VTaC2 in R-3m by GGA-PBEsol => unit cell dimension a 3.056 angstrom, c 14.77 angstrom, crystal density 10.67 g/cm³, mean nearest-neighbour (NN) spacing 2.134 angstrom
MoV$_{3}$S$_{8}$ in C2/m, monoclinic by TPSS => electronic density of states near the Fermi level (within about 0.4 eV) 0.771 states/eV per atom
Al$_{3}$PAs$_{2}$ in I$\bar{4}$m2, tetragonal by GFN1-xTB (tight binding) => C$_{44}$ 41.22 GPa, ν$_{VRH}$ 0.301, Vickers hardness (empirical model) 4.717 GPa, aggregate compressional wave velocity V$_{P}$ 5.713 km s⁻¹, isotropic aggregate V$_{S}$ 3.047 km s⁻¹, elastic Debye temperature θ$_{D}$ 364.3 K
scheelite-type NaO$_{4}$I in I4$_{1}$/a, tetragonal by r2SCAN meta-GGA => volume per atom 14 Å³/atom [observed: volume = 14.18 Å³/atom (diffraction)]